Simulation summary

PtLiCl<sub>4</sub> (#15) by r²SCAN+rVV10 → mean atomic volume 21.2 Å³/atom
Sn<sub>2</sub>AuMgBa (#119) by r²SCAN → mean atomic volume 27.5 Å³/atom
Ti4Ta2Ge3C3 (C2/c) by r²SCAN → mean atomic volume 13.5 Å³/atom
SnAl<sub>2</sub>FeO<sub>6</sub> (#1) by r²SCAN+U → mean atomic volume 9.9 Å³/atom
USrLiBr<sub>6</sub> (#163) by r²SCAN+U → mean atomic volume 33.7 Å³/atom
monoclinic CuCaSbSe3 (P2_1/m) by r²SCAN → mean atomic volume 24.3 Å³/atom
SrYb4Si5O17 (P21/m) by r²SCAN → mean atomic volume 12.9 Å³/atom
Mn<sub>3</sub>MgLa<sub>4</sub>O<sub>12</sub> (#2) by r²SCAN+U → mean atomic volume 11.9 Å³/atom
Ba<sub>2</sub>P<sub>3</sub> (#14) by r²SCAN+rVV10 → mean atomic volume 28.1 Å³/atom
PuBa<sub>2</sub>KO<sub>6</sub> (#14) by r²SCAN → mean atomic volume 17.7 Å³/atom
Nb<sub>2</sub>TiBaO<sub>8</sub> (#12) by r²SCAN → mean atomic volume 16.6 Å³/atom
Cu<sub>6</sub>Ba<sub>2</sub>P<sub>5</sub> (#139) by r²SCAN → mean atomic volume 18.0 Å³/atom
SrCa7Mn5Ti3O24 (Cm) by r²SCAN+U → mean atomic volume 10.8 Å³/atom
NiLiO<sub>2</sub> (#14) by r²SCAN+U → mean atomic volume 8.4 Å³/atom
NbZr<sub>2</sub>Y<sub>3</sub>N<sub>6</sub> (#12) by r²SCAN → mean atomic volume 12.9 Å³/atom
C<sub>8</sub>H<sub>14</sub>N<sub>4</sub>O<sub>4</sub> (#2) by r²SCAN+rVV10 → mean atomic volume 8.7 Å³/atom
TiP<sub>2</sub> (#129) by r²SCAN → mean atomic volume 14.3 Å³/atom
Sc10Ge3Te3 (P-62m) by r²SCAN → mean atomic volume 21.3 Å³/atom
NaYNiH6 (F-43m) by r²SCAN → mean atomic volume 8.8 Å³/atom
CaSeO<sub>4</sub> (#14) by r²SCAN → mean atomic volume 14.3 Å³/atom
SnTe<sub>3</sub> (#123) by r²SCAN+rVV10 → mean atomic volume 31.8 Å³/atom
RhMg<sub>2</sub> (#139) by r²SCAN → mean atomic volume 16.9 Å³/atom
Cu<sub>2</sub>CaKCl<sub>6</sub> (#2) by r²SCAN+rVV10 → mean atomic volume 27.3 Å³/atom
gamma-SeO<sub>2</sub> by r²SCAN+rVV10 → mean atomic volume 13.9 Å³/atom [lab value: SeO2 (P42/mbc): volume 14.58 Å³/atom (139 K, diffraction)]